First-principles data

GFN1-xTB (tight binding) run on B2 N1 P1 in Cm, +2.4% [001] uniaxial strain, lateral dimensions fixed finished: energy difference ΔE with respect to the unstrained lattice = 9.205 meV atom⁻¹, applied uniaxial stress (σ > 0 for tension) = 12.20 GPa
PBE+D3(BJ) run on ordered CdTe0.75Se0.25 in P-43m, +1.5% (111) biaxial strain finished: wavenumber of the lowest-lying optical phonon at the Brillouin zone centre (negative if imaginary) = 32.68 cm⁻¹
r2SCAN run on Pb6 Se1 Te5 in P-3m1, uniaxial [11-20] strain of +2% finished: mean transverse strain ε_trans = -0.613 %
PET-OMat-S (machine-learned potential) run on C3 Ge4 Si7 in R3m, -3% (0001) biaxial strain finished: energy difference ΔE with respect to the unstrained lattice = 11.95 meV atom⁻¹, mean in-plane stress σ∥ (positive = tensile) = -3.587 GPa
PET-OMAD-S (machine-learned potential) run on CdSe in P63/mmc finished: Hill-averaged shear modulus GH = 12.29 GPa, E_VRH = 34.81 GPa, elastic constant C11 = 89.14 GPa, elastic constant C12 = 58.21 GPa, elastic constant C13 = 54.73 GPa, elastic constant C33 = 109.5 GPa; vs experimental value: CdSe (P63mc): shear modulus 15.3 GPa, Young's modulus 42.17 GPa (polycrystal, 295 K, from pulse-echo speeds of sound)
SCAN run on NbSi4C3Ge2 in P3m1 (remark: doubtful: it includes the strain energy of another functional's geometry) finished: enthalpy of formation = 0.10 eV/atom
SevenNet-0 (machine-learned potential) run on B2 NiTi in Pm-3m finished: enthalpy of formation = -0.40 eV/atom; vs experimental value: formation enthalpy -67 kJ/mol (B2)
PET-OMat-S (machine-learned potential) run on Cu1 Ga4 in Im-3m finished: Hill-averaged shear modulus GH = 19.76 GPa, E_VRH = 53.38 GPa, elastic constant C11 = 81.67 GPa, elastic constant C12 = 48.61 GPa, elastic constant C44 = 22.26 GPa, maximum zone-centre vibrational frequency of the computational cell = 249.2 cm⁻¹
PBE run on Bi1 O4 Y1 in I41/amd finished: elastic constant C33 = 251.0 GPa, elastic constant C44 = 43.79 GPa, νH = 0.402, aggregate compressional wave velocity VP = 4.682 km/s, transverse elastic wave velocity in the polycrystal = 1.894 km/s, Debye temperature from elastic constants = 253.5 K
PBE+U run on NaFeCrF6 in P1 finished: calculated k-mesh bandgap (can be wider than the actual bandgap, values under 0.1 eV given as 0) = 2.61 eV
r2SCAN run on Si4 Ti2 V1 Zr1 in Pmmm finished: mean atomic volume = 14.9 Å³ per atom
r2SCAN run on NiO2 in Fd-3m finished: calculated VBM–CBM gap = 1.49 eV